First-principles data

We ran GW (G0W0 from r²SCAN) on Ru2SiGe (space group P21) (remark: doubtful) and found that its computed minimum direct band gap is 0.486 eV. When RuSi0.5Ge0.5 (alloy, P213) is measured, the band gap is 0.2 eV (electrical transport).
When ScAg5As (space group P4/mmm) (lattice fixed to that of ScPd5As) is calculated with DFT-PBEsol, the bulk modulus B0 is 214 GPa.
When C28H12F4N4O2S2 (space group P-1) (pressurized to 1 GPa) is calculated with rVV10, the wavenumber of the lowest-lying optical phonon at the Brillouin zone centre (negative if imaginary) is 54.69 1/cm.
When ZnSe ([110]–[001] shear strain: +1.2%) is calculated with WC, the strain energy is 0.255 meV/atom and the σ_shear is 0.387 GPa.